Computed values

MgGa2Te2Se2 in C2
functional: DD-r2SCANH with spin-orbit coupling
calculated energy gap: 2.61 eV

Al2 B2 Ba1 O7 in R32
functional: HSE
calculated energy gap: 6.38 eV
expt.: optical gap 6.19 eV

ordered Mg₀.₇₅Zn₀.₂₅Te in P-43m
functional: HSE
calculated energy gap: 2.78 eV

Sb1 Se3 Y1 in P2₁/m
functional: DD-r2SCANH with spin-orbit coupling
calculated energy gap: 1.47 eV

Bi1 Li1 Mg1 O4 in Imma
functional: HSE
calculated energy gap: 2.30 eV

Ag1 In1 Mg2 Te4 in I-42m
functional: r²SCAN
calculated energy gap: 1.64 eV

Ge4Se9 in Pca21
functional: DD-r2SCANH with spin-orbit coupling
calculated energy gap: 2.62 eV

B1 Co1 Ta1 in P-62m
functional: r²SCAN
calculated energy gap: 0.00 eV

La3ZrIn12 in P4/mmm
functional: r²SCAN
calculated energy gap: 0.00 eV

Er1 N2 Nb1 in R-3m
functional: HSE
remark: 4f levels left out
calculated energy gap: 0.00 eV

Sr2AuSb in Fm-3m
functional: HSE
calculated energy gap: 0.85 eV

Al1 Li1 O4 Zr1 in Imma
functional: DD-r2SCANH with spin-orbit coupling
calculated energy gap: 7.00 eV

Mo1 O32 Si7 Sr16 in P1
functional: GGA-PBEsol
calculated energy gap: 1.12 eV

Sn2Sb2Te4S in P-3m1
functional: r2SCAN+rVV10
calculated energy gap: 0.21 eV

RbScSe2 in R-3m
functional: HSE
calculated energy gap: 2.29 eV

HfPdAu2 in Pmmn
functional: r²SCAN
calculated energy gap: 0.00 eV

Pb2 Sb2 Te5 in P-3m1
functional: HSE
calculated energy gap: 0.69 eV

Ge1 Ti2 Zr1 in Cmcm
functional: r2SCAN+rVV10
calculated energy gap: 0.00 eV

CdBeSe2 in Pna21
functional: G0W0 with spin-orbit coupling
calculated energy gap: 3.19 eV

Co1 Mn2 S8 Ti2 in C2/m
functional: r²SCAN
calculated energy gap: 0.00 eV

Ba1 Bi2 Pd2 in P2₁/m
functional: HSE06 with spin-orbit coupling
calculated energy gap: 0.00 eV

pyrite ruthenium disulfide in Pa-3
functional: HSE06+D3
calculated energy gap: 1.88 eV
expt.: band gap 1.25 eV (pyrite, n-type)

Al1 H6 La1 in R-3m
functional: r²SCAN
calculated energy gap: 2.95 eV

CaGe(BO3)2 in R-3
functional: HSE
calculated energy gap: 6.73 eV